Calculated properties

hexagonal Mg$_2$CuAl intermetallic (space group P6$_3$/mmc) by r2SCAN meta-GGA -> lattice constant a 4.358 Å, cell parameter along the c axis 8.428 Å, ρ 3.333 g/cc, average nearest-neighbor distance 2.654 Å, smallest interatomic separation 2.516 Å
titanium oxide (TiO$_2$), film with its surfaces parallel to the (001) planes, ca. 7 Å thick by r2SCAN meta-GGA -> E$_{vac}$ − E$_{VBM}$ 5.95 eV
tetragonal AlBSb$_2$ (space group I$\bar{4}$2d) by DFT-LDA (remark: doubtful: the gap is so narrow that the bands may be inverted) -> directionally averaged hole effective mass (harmonic mean) 0.265 m_0
monoclinic Sr$_2$Pd$_2$In$_3$ intermetallic (space group C2/m), (001) face, 13.9 Å thick film by r2SCAN+D3(BJ)-ATM -> work function Φ 3.76 eV
monoclinic As$_2$Ba$_2$Mn$_2$O (space group C2/m), S replacing O (SO), on 1 of 4 sublattice sites by r2SCAN meta-GGA -> total magnetic moment per cell 0.000 μB, maximum spin magnetic moment on a single atom 3.970 μB
ScHfAl4 (space group F-43m) by DFT (PBEsol) -> DOS within ~0.4 eV of E$_F$ 0.410 states/eV per atom
monoclinic S$_2$Se$_2$V$_5$ (space group C2/m) by DFT (PBEsol) -> lowest ω$_{opt}$(Γ) (< 0 if imaginary) 141.4 1/cm
hexagonal Mg$_3$Ru$_2$PtSn$_3$ intermetallic (space group P$\bar{6}$2m), (10$\bar{1}$0) face, 12.9 Å thick film by BEEF-vdW (remark: doubtful: it includes the strain energy of another functional's geometry) -> γ$_{surf}$ 1.07 J/m²
tetragonal WIr intermetallic (space group P4/mmm), (110) face, 9.7 Å thick film by HSE06 hybrid DFT -> theoretical bandgap energy 0.00 eV
TiNi2Te3 (space group P21/m), neutral Ti-on-Te antisite (next to 2 Ni and 2 Ti), 24-atom cell, from the pure elements by PET-OMat-S (machine-learned potential) (remark: doubtful: it includes the strain energy of another functional's geometry) -> ΔE$_f$ 2.67 eV
MgPd3Au12 (space group P4/mmm) by r2SCAN meta-GGA -> DOS within ~0.4 eV of E$_F$ 0.302 states/eV per atom
Au4ZnGe (space group Fddd) by DFT (PBEsol) -> DOS within ~0.4 eV of E$_F$ 0.367 states/eV per atom
thiospinel NiRh$_2$S$_4$ by MS2 (remark: doubtful: it includes the strain energy of another functional's geometry) -> E$_f$ -0.45 eV/atom
Ti2Mo5 (space group R-3m), (0001) surface, 6.4 Å film by DFT (PBEsol) -> work function Φ 3.85 eV
monoclinic ordered Ga$_{0.4}$Al$_{0.6}$P$_{0.2}$Sb$_{0.4}$As$_{0.4}$ (space group C2) by HSE03 (remark: doubtful: it includes the strain energy of another functional's geometry) -> energy relative to the composition-weighted average of Ga$_2$Al$_3$PAs$_4$ and Ga$_2$Al$_3$PSb$_4$ in their Imm2 forms 12.33 meV atom⁻¹
trigonal B$_2$GeLa$_3$Rh$_9$ (space group P$\bar{3}$m1) by r2SCAN meta-GGA -> lattice constant a 6.142 Å, cell parameter along the c axis 7.643 Å
L21 Co$_2$GaHf by r2SCAN+rVV10 -> DOS within ~0.4 eV of E$_F$ 0.419 states/eV per atom, spin polarization around the Fermi energy 54.45 %, maximum spin magnetic moment on a single atom 0.743 μB
cubic yttrium indium nitride (YIn$_3$N$_4$) (space group Pm$\bar{3}$m) by r2SCAN meta-GGA -> lattice constant a 4.732 Å
hexagonal scandium germanide (Sc$_5$Ge$_3$) (space group P6$_3$/mcm), vanadium replacing Ge, on 1 of 12 sublattice sites by DFT (PBEsol) -> DOS within ~0.4 eV of E$_F$ 0.787 states/eV per atom, spin polarization around the Fermi energy -6.59 %, total magnetic moment per cell 2.732 μB, maximum spin magnetic moment on a single atom 1.801 μB
tetragonal HfPd$_2$Ag intermetallic (space group P4/mmm), (110) face, 12.0 Å thick film by r2SCAN+SOC -> work function Φ 4.44 eV
hexagonal La$_3$NiSn intermetallic (space group P6$_3$/mmc), (10$\bar{1}$0) face, 6.4 Å thick film by HISS -> work function Φ 3.14 eV
Hf4ZnN2S (space group P-6m2), Se substituting for N, 1 in 8 by r2SCAN meta-GGA -> lattice constant a 3.328 Å, cell parameter along the c axis 12.90 Å, mean distance between the dopant and its 6 nearest neighbours 2.519 Å, relative change in mean atomic volume 3.969 %
tetragonal manganese nickel nitride (MnNiN$_2$) (space group I$\bar{4}$2d), Fe replacing Ni (FeNi), on 1 of 8 sublattice sites by optB88-vdW (remark: doubtful: it includes the strain energy of another functional's geometry) -> substitutional energy -0.76 eV
Ca2RhIn8 (space group P4/mmm), neutral Rh-on-In antisite (site 3 of 3), 33-atom cell, from the pure elements by r2SCAN meta-GGA -> ΔE$_f$ 0.73 eV
monoclinic ordered Mg$_{0.2}$Cd$_{0.8}$Se$_{0.2}$Te$_{0.8}$(010) surface (space group Cm), 6.8 Å thick film by DFT-LDA (remark: doubtful: it includes the strain energy of another functional's geometry) -> γ$_{surf}$ 0.45 J/m²
monoclinic hafnium titanium vanadium selenide (HfTiVSe$_6$) (space group Cm) by rVV10 -> DOS within ~0.2 eV of E$_F$ 0.526 states/eV per atom, spin polarization around the Fermi energy 72.28 %, maximum spin magnetic moment on a single atom 1.219 μB
trigonal ordered Ta$_{1.5}$Nb$_{0.5}$IrAl$_3$ (space group P3m1) by PBEsol+DMFT -> largest lasting magnetic moment of any d shell in the paramagnetic regime 0.120 μB, largest unscreened (instantaneous) d-shell local moment 1.740 μB, quasiparticle mass renormalisation 1.020
triclinic Cl$_7$Mo$_2$O$_2$Tl (space group P$\bar{1}$), neutral Tl-on-Mo antisite defect (TlMo) (5-fold site), 24 atoms per supercell by DFT (PBEsol) -> average nearest-neighbor outward relaxation at the defect site 0.435 Å, largest atomic shift in the host crystal 1.149 Å
hexagonal Ir(0001) surface (space group P6$_3$/mmc), 6.6 Å thick film by DFT (PBEsol) -> DOS within ~0.2 eV of E$_F$ 1.556 states/eV per atom
triclinic Sc$_8$Hf$_2$Zr intermetallic (space group P$\bar{1}$), (001) face, 13.7 Å thick film by r2SCAN meta-GGA -> theoretical bandgap energy 0.00 eV
VO2 (space group Pbca) by r2SCAN meta-GGA -> cell volume per atom 10.2 Å³/atom [experiment: VO2 (P21/c): volume = 9.84 Å³/atom (diffraction)]
trigonal ordered In$_{0.75}$Al$_{0.25}$As$_{0.25}$Sb$_{0.75}$ (space group P3m1), neutral As-on-Sb antisite defect (AsSb) (site 1 of 3), 32 atoms per supercell by r2SCAN+SOC -> DOS within ~0.4 eV of E$_F$ 0.041 states/eV per atom